Computed values

GeTe$_2$ (C2/c, no. 15) was studied in HSE06, where its computed band gap with spin-orbit coupling equals 0.00 eV. In the lab, GeTe2 (phase not stated) shows an optical gap of 0.7 eV (film, crystallised by annealing at 200 C, 100 nm thick, Tauc plot).
Y$_3$Rh$_2$Sn$_3$ (Cmcm, no. 63) was studied in r²SCAN, where its computed band gap with spin-orbit coupling equals 0.00 eV.
Within r²SCAN, BaLa$_3$Ir (C2/m, no. 12) is found to have a computed band gap with spin-orbit coupling of 0.00 eV.
CoPtGeAs (P3m1, no. 156) was studied in r²SCAN, where its computed band gap with spin-orbit coupling equals 0.00 eV.
Within r²SCAN, Sr$_2$Pt$_5$Ag$_5$ (Pmmm, no. 47) is found to have a computed band gap with spin-orbit coupling of 0.00 eV.
Cs3Au2Br7 (I4/mmm) was studied in r²SCAN+rVV10, where its computed band gap with spin-orbit coupling equals 0.00 eV.
Within HSE06, K4(H3AsO4)(HSO4)2(SO4) (P-1) is found to have a computed band gap with spin-orbit coupling of 6.41 eV.
Within HSE06, BiAlSe$_2$ (C2/c, no. 15) is found to have a computed band gap with spin-orbit coupling of 0.00 eV.
Ba5In2Sn5 (C2/m) was studied in r²SCAN, where its computed band gap with spin-orbit coupling equals 0.00 eV.
ScAgAu$_2$ (Pmmn, no. 59) was studied in r²SCAN, where its computed band gap with spin-orbit coupling equals 0.00 eV.
SrAgSb (P-62m) was studied in HSE06, where its computed band gap with spin-orbit coupling equals 0.07 eV.
Na$_2$ScIrO$_6$ (I4/m, no. 87) was studied in r²SCAN, where its computed band gap with spin-orbit coupling equals 0.00 eV.
Ca$_2$MgIr$_3$Ga$_4$ (P-4m2, no. 115) was studied in r²SCAN, where its computed band gap with spin-orbit coupling equals 0.00 eV.
Within r²SCAN+U, TlNi2IrO6 (R3) is found to have a computed band gap with spin-orbit coupling of 0.00 eV.
LaIr2Si2 (P4/nmm) was studied in r²SCAN, where its computed band gap with spin-orbit coupling equals 0.00 eV. In experiments on it, the band gap is 0 eV (a metal, no gap).
Within HSE06, SrSn$_3$Sb$_4$ (Pnma, no. 62) is found to have a computed band gap with spin-orbit coupling of 0.00 eV.
Within r²SCAN+U, SrAcCoO$_4$ (Ama2, no. 40) is found to have a computed band gap with spin-orbit coupling of 0.00 eV.
Within r²SCAN, La$_2$ScSn$_2$ (Immm, no. 71) is found to have a computed band gap with spin-orbit coupling of 0.00 eV.
Within HSE06, SrLaI$_4$ (C2/c, no. 15) is found to have a computed band gap with spin-orbit coupling of 0.00 eV.
CdBiSb (C2/m, no. 12) was studied in r²SCAN+rVV10, where its computed band gap with spin-orbit coupling equals 0.00 eV.
Within r²SCAN, Pd5Au6In (Cmmm) is found to have a computed band gap with spin-orbit coupling of 0.00 eV.
Within r²SCAN+rVV10, AgIr$_4$Te$_8$ (F-43m, no. 216) is found to have a computed band gap with spin-orbit coupling of 0.00 eV.
Within HSE06, YPtAs (P6$_3$/mmc, no. 194) is found to have a computed band gap with spin-orbit coupling of 0.00 eV.
Within r²SCAN, Ni2RhIr (I-4m2) is found to have a computed band gap with spin-orbit coupling of 0.00 eV.
Tl3Cu2NiBr9 (P-3m1) was studied in r²SCAN+U+rVV10, where its computed band gap with spin-orbit coupling equals 0.00 eV.
Ti$_4$ZnC$_2$Sb (P-6m2, no. 187) was studied in r²SCAN, where its computed band gap with spin-orbit coupling equals 0.00 eV.
NaCmNb4O12 (I4/mmm) was studied in HSE06, where its computed band gap with spin-orbit coupling equals 2.70 eV.
Within r²SCAN, La$_8$Ir$_2$In (C2/m, no. 12) is found to have a computed band gap with spin-orbit coupling of 0.00 eV.
Within r²SCAN, Hf$_4$TiIn$_3$ (P4/mmm, no. 123) is found to have a computed band gap with spin-orbit coupling of 0.00 eV.
Ba$_8$Ga$_2$Sn (C2/m, no. 12) was studied in r²SCAN, where its computed band gap with spin-orbit coupling equals 0.00 eV.
Within r²SCAN, HfZr$_8$Co$_2$ (P-1, no. 2) is found to have a computed band gap with spin-orbit coupling of 0.00 eV.
Sc$_3$Sb$_2$ (Pnma, no. 62) was studied in r²SCAN, where its computed band gap with spin-orbit coupling equals 0.00 eV.